Computed values

MACE-MPA-0 (machine-learned potential) predicts that AgAuSn2 (space group P-3m1) has an elastic constant C44 of 16.62 GPa, a Poisson's ratio (Hill average) of 0.393, a longitudinal speed of sound in a polycrystal of 2.813 km/s, a transverse speed of sound in a polycrystal of 1.183 km/s and an elastic Debye temperature of 137.9 K. Experiment gives SrPd2P2 (I4/mmm) a Debye temperature of 302 K (single crystal, calorimetric, relaxation calorimetry). PET-OMAD-S (machine-learned potential) gives SrPd2P2 (space group I4/mmm) an elastic constant C44 of 65.23 GPa, a Poisson's ratio (Hill average) of 0.296, a longitudinal speed of sound in a polycrystal of 5.124 km/s, a transverse speed of sound in a polycrystal of 2.760 km/s and an elastic Debye temperature of 355.7 K.